DFT results

NaCdP (space group P63/mmc) | PET-OMAD-S (machine-learned potential) | E_form: -0.27 eV per atom
Hf2TiN3 (space group I4/mmm) | DFT (r2SCAN) | electronic density of states near the Fermi level (within about 0.2 eV): 0.325 states/eV per atom | Drude plasma energy ħω_p averaged over directions: 7.031 eV | intraband plasma energy for polarisation parallel to the basal plane: 8.152 eV | bare c-axis plasma frequency ωp,c: 3.921 eV | orientationally averaged ρλ figure of merit: 8.050 10⁻¹⁶ Ω m² | resistivity–mean free path product in the basal plane: 6.213 10⁻¹⁶ Ω m²
AgCuHgSnTe4 (space group I-4) | DFT-LDA | C44: 24.91 GPa | Poisson's ratio (Voigt–Reuss–Hill average): 0.349 | polycrystalline P-wave velocity: 3.327 km s⁻¹ | S-wave velocity of the polycrystalline material: 1.601 km s⁻¹ | Debye temperature (elastic): 171.3 K
ordered Mg0.5Hg0.5SnP2 (space group I-4), +0.8% [001] uniaxial strain | LMBJ | calculated minimum direct band gap: 1.265 eV
FrTl2NbSe2S2 (space group Fmm2) | r2SCAN+D3(BJ)-ATM | calculated energy band gap: 2.03 eV
Ta2Zr2CN (space group P3m1) | hybrid DFT (HSE06) | electronic density of states near the Fermi level (within about 0.2 eV): 0.466 states/eV per atom
La6CoO12 (space group R-3) | DFT (PBEsol) | lowest optical-branch frequency at the BZ center (negative for an imaginary mode): 50.59 cm^-1
tungsten mononitride (space group P6_3mc) | PET-OMat-S (machine-learned potential) | energy relative to the Cm phase: 250.5 meV/atom
Mn2Fe2PdNi (space group P2/m) | optPBE-vdW | net magnetization: 2.20 μ_B/atom
ordered In0.5Al1.5NAs (space group P3m1), pressurized to 10 GPa | rev-vdW-DF2 | electronic density of states near the Fermi level (within about 0.2 eV): 0.087 states/eV per atom
BaMgO2 (space group P4/nmm), pressurized to 8 GPa | DFT (PBEsol) | mean atomic volume: 13.8 A^3/atom
Li2PdH6 (space group Fm-3m) | hybrid DFT (HSE06) | calculated energy band gap: 3.05 eV
Cs3BS2O (space group Pm) | HLE16 | calculated energy band gap: 2.14 eV
AgCuF6 (space group P312), [11-20]–[1-100] shear strain: +3.6% | hybrid DFT (HSE06) | lowest optical-branch frequency at the BZ center (negative for an imaginary mode): 142.4 cm^-1
NaAgYInI6 (space group R3), -2% biaxial strain in the (0001) plane | hybrid DFT (HSE06) | lowest optical-branch frequency at the BZ center (negative for an imaginary mode): 27.64 cm^-1
InLuZn (space group P-62m) | DFT (PBEsol) | B0: 79 GPa
SrCaAuAs (space group F-43m), constrained to the SrCaAuSb lattice | hybrid DFT (HSE06) | calculated energy band gap: 0.61 eV
HfWCu4 (space group F-43m) | HSE03 (remark: doubtful) | mean atomic volume: 14.1 A^3/atom
TiV2O4 (space group Imma) | DFT (PBEsol) | lowest optical-branch frequency at the BZ center (negative for an imaginary mode): -44.26 cm^-1
γ-germanium telluride, (001)-plane biaxial strain: +3% | rVV10 | strain energy: 10.23 meV/atom | avg. in-plane stress (+ = tension): 1.719 GPa
ordered Cd0.5Hg0.25Zn0.25S (space group R3m), +1% [1-100] uniaxial strain | DFT (r2SCAN) (remark: without LO-TO splitting) | highest Γ-point phonon frequency: 322 cm^-1
ZnCd2C3N6 (space group C2/m) | r2SCAN+D3(BJ)-ATM | lowest optical-branch frequency at the BZ center (negative for an imaginary mode): 85.58 cm^-1 | average high-frequency dielectric constant: 4.276 | static refractive index n(0) averaged over directions: 2.068
Sr4PbS5 (space group I4/mmm) | PET-MAD-S 1.6 (machine-learned potential) | G_Hill: 34.28 GPa | aggregate Young's modulus Y (VRH): 84.82 GPa | C11: 97.65 GPa | C12: 45.51 GPa | C13: 19.07 GPa | C33: 121.5 GPa
ordered ZnS0.25Se0.25Te0.5 (space group P3m1) | DFT (PBEsol) (remark: without LO-TO splitting) | highest Γ-point phonon frequency: 303 cm^-1
MgZnSe2 (space group R-3m) | DFT (PBEsol) | E_form: -0.81 eV per atom
ordered GaP0.6Sb0.4 (space group R3m), -0.8% [11-20] uniaxial strain | SevenNet-0 (machine-learned potential) | mean atomic volume: 23.8 A^3/atom
cubic spinel MgV2O4, -0.8% [001] uniaxial strain | DFT (r2SCAN) (remark: not the ground state) | mean atomic volume: 10.5 A^3/atom; vs measured: unstrained MgV2O4 (Fd-3m): volume 10.66 Å³/atom (diffraction)
NbW2C (space group Cmcm) | DFT-LDA | electronic density of states near the Fermi level (within about 0.2 eV): 0.575 states/eV per atom
LaIr3B2 (space group P6/mmm) | hybrid DFT (HSE06) (remark: doubtful: it relaxed to a cell whose proportions differ from the given one's by over 8%) | mean atomic volume: 13.6 A^3/atom; vs measured: volume 13.82 Å³/atom (diffraction)
Mg3CdTe2S2 (space group Cmm2) | PET-MAD-S 1.6 (machine-learned potential) | S-wave velocity of the polycrystalline material: 2.080 km s⁻¹ | Debye temperature (elastic): 228.3 K
Li2AgSbS4 (space group I-42m) | MACE-MPA-0 (machine-learned potential) | C44: 19.26 GPa | Poisson's ratio (Voigt–Reuss–Hill average): 0.318 | polycrystalline P-wave velocity: 3.847 km s⁻¹ | S-wave velocity of the polycrystalline material: 1.987 km s⁻¹ | Debye temperature (elastic): 233.1 K
Rb4PI (space group R-3m) | PET-OMat-S (machine-learned potential) | mean atomic volume: 52.3 A^3/atom